First-principles data

- Tl2CrMnCl6 [#123]: PET-OMat-S (machine-learned potential) (remark: without LO-TO splitting) maximum zone-center phonon frequency (no LO-TO splitting) 246 cm⁻¹
- AgCrSeTe [#160]: MACE-MPA-0 (machine-learned potential) volume per atom 28.8 Å³ per atom
- NbGa2 [#191]: revPBE volume per atom 16.7 Å³ per atom
- SrTaO2Se [#123]: PW91 calculated bandgap 0.00 eV
- rock-salt KBr [Fm-3m], at 2 GPa: PBE+D3(BJ) calculated minimum direct energy gap 4.767 eV [measured: KBr (Fm-3m) at ambient pressure: band gap 7.4 eV]
- SrBaHf2O6 [#123]: DFT (PBEsol) volume per atom 14.0 Å³ per atom
- Fe3PtNi4 [#166]: DFT (PBE) density of states N(E) averaged over approximately EF ± 0.2 eV 0.997 states/eV per atom, spin polarisation of the electronic states near the Fermi level -66.01 %, maximum local spin moment 2.620 Bohr magnetons
- m-ZrO2, ε_[001] = +2%, uniaxial: BLYP calculated minimum direct energy gap 3.811 eV [measured: unstrained ZrO2 (monoclinic, P21/c): smallest direct gap 5.3 eV (electron energy loss spectroscopy)]
- NbWV2O8 [#35], NM calculation: DFT (PBEsol) density of states N(E) averaged over approximately EF ± 0.4 eV 0.567 states/eV per atom, total energy referenced to the ferromagnetically initialised calculation 72.08 meV per V atom
- ScInAl2N4 [#156], -3% (10-10) biaxial strain: HSE06 hybrid DFT calculated minimum direct energy gap 2.712 eV
- BaSrTe2O6 [#6], +1% (001) biaxial strain: SevenNet-l3i5+D3(BJ) (machine-learned potential) volume per atom 17.8 Å³ per atom
- spinel ZnGa2O4: SevenNet-l3i5 (machine-learned potential) Voigt–Reuss–Hill shear modulus 71.10 GPa, Hill-averaged Young's modulus 187.0 GPa, c11 227.0 GPa, c12 139.5 GPa, c44 98.48 GPa, ν (Hill average) 0.315 [measured: Young's modulus 227 GPa (polycrystal)]
- B1 BaSe: r2SCAN meta-GGA calculated minimum direct energy gap 2.566 eV [measured: smallest direct gap 3.66 eV (NaCl structure, 2 K, at X)]
- ZnS [#156]: DFT (PBEsol) (remark: doubtful: it includes the strain energy of another functional's geometry) E_form -0.82 eV per atom [measured: ZnS (sphalerite, F-43m): formation enthalpy -206 kJ/mol (298 K)]
- PbHgSeTe [#186], +2.4% (0001) biaxial strain: PBE+D3(BJ) (remark: without LO-TO splitting) maximum zone-center phonon frequency (no LO-TO splitting) 154 cm⁻¹
- WS2 [#194], ε_[11-20] = -1%, uniaxial: DFT-LDA energy relative to the unstrained structure 1.364 meV/atom, applied uniaxial stress (σ > 0 for tension) -2.612 GPa
- In4PAs3 [#156]: DFT-LDA E_form -0.20 eV per atom
- FeB [#62], ε_[010] = -1.2%, uniaxial: WC magnetic moment per atom 0.56 μB/atom [measured: FeB (Pnma): net moment 0.55 μB/atom (from magnetic isotherms, on a polycrystal)]
- HfSnS4 [P-3m1]: GW (G₀W₀@LDA) calculated bandgap 1.78 eV
- Hf3ZrO8 [#111], -1% (001) biaxial strain: DFT (PBE) energy relative to the unstrained structure 4.002 meV/atom, average in-plane stress (σxx + σyy)/2 (tensile > 0) -5.779 GPa
- VCoSi [#216]: DFT (PBEsol) hole effective mass (harmonic mean over directions) 0.670 mₑ
- In4GaAl2P7 [#160], 2 GPa: DFT (PBEsol) CBM effective mass 0.13 mₑ
- TiSiC2 [R3m], +0.75% biaxial strain in the (0001) plane: r2SCAN meta-GGA calculated bandgap 1.58 eV
- Ca2RuH6 [#225]: DFT (PBEsol) compression modulus 62 GPa
- RuIr2 [#164]: DFT (PBE) density of states N(E) averaged over approximately EF ± 0.2 eV 0.919 states/eV per atom, average Fermi velocity 6.320 10⁵ m/s
- BaSrRu2O6 [#44], 5 GPa: DFT (PBEsol) volume per atom 12.0 Å³ per atom
- Li2CdSiO4 [#20], ε_[001] = +0.5%, uniaxial: MACE-MPA-0 (machine-learned potential) volume per atom 12.3 Å³ per atom [measured: unstrained Li2CdSiO4 (Pnma): volume 11.11 Å³/atom (diffraction)]
- WMo3S8 [P-6m2], +1.5% uniaxial strain along [11-20]: r2SCAN meta-GGA (remark: doubtful) CBM effective mass 0.62 mₑ
- α-quartz SiO2 [#152], ε_[0001] = -1%, uniaxial: DFT (PBEsol) average lateral strain 0.130 %
- Al4Te2SeS [P3m1]: HSE06@PBE calculated bandgap 1.55 eV
- LaAsO4 [#36]: DFT (PBE) (remark: doubtful) hole effective mass (harmonic mean over directions) 2.946 mₑ
- YLu2F9 [#164]: SevenNet-l3i5 (machine-learned potential) compression modulus 92 GPa